Computed values

| Formula | Symmetry | Theory | Result | observed |
|---|---|---|---|---|
| L12 TiPt3 | Pm-3m | DFT (r2SCAN) | length of lattice vector a 3.925 Å; theoretical density 17.39 g cm⁻³; average nearest-neighbour interatomic distance 2.775 Å; avg. distance from Pt to its 12 NNs 2.775 Å | a = 3.916 Å (L1_2) |
| orthorhombic SrAuZn | Pnma | DFT (r2SCAN) | length of lattice vector a 7.718 Å; b 4.658 Å; lattice parameter c 7.897 Å; theoretical density 8.188 g cm⁻³; average nearest-neighbour interatomic distance 2.870 Å; avg. distance from Sr to its 16 NNs 3.490 Å | - |
| BaCa2Zn2In2 | R-3m | DFT (r2SCAN) | length of lattice vector a 4.835 Å; lattice parameter c 30.93 Å; theoretical density 4.597 g cm⁻³; average nearest-neighbour interatomic distance 3.032 Å; avg. distance from In to its 3 NNs 2.792 Å | - |
| monoclinic Pt3PdCoNiSi6 | Pm | DFT (r2SCAN) | length of lattice vector a 4.884 Å; b 3.313 Å; lattice parameter c 9.925 Å; theoretical density 10.11 g cm⁻³; average nearest-neighbour interatomic distance 2.367 Å; conventional unit-cell parameter β 90.09 deg | - |
| TiCoPtAl | Pmma | DFT (r2SCAN) | length of lattice vector a 5.476 Å; b 3.679 Å; lattice parameter c 5.460 Å; theoretical density 9.932 g cm⁻³; average nearest-neighbour interatomic distance 2.554 Å; avg. distance from Ti to its 12 NNs 2.706 Å | - |
| HoCsSe2 | R-3m | DFT-PBEsol | length of lattice vector a 4.195 Å; lattice parameter c 24.57 Å; theoretical density 6.064 g cm⁻³; average nearest-neighbour interatomic distance 3.028 Å; avg. distance from Se to its 3 NNs 2.858 Å | - |
| tetragonal USbTe | P4/nmm | DFT-PBEsol | length of lattice vector a 4.247 Å; lattice parameter c 8.825 Å; theoretical density 10.17 g cm⁻³; average nearest-neighbour interatomic distance 3.074 Å; avg. distance from Sb to its 8 NNs 3.110 Å | a = 4.319, c = 9.057 Å (diffraction) |
| trigonal InGaNAs | P3m1 | DFT (r2SCAN) | length of lattice vector a 3.767 Å; lattice parameter c 6.181 Å; theoretical density 5.980 g cm⁻³; average nearest-neighbour interatomic distance 2.137 Å; average nearest-neighbor distance for gallium atoms 1.954 Å | - |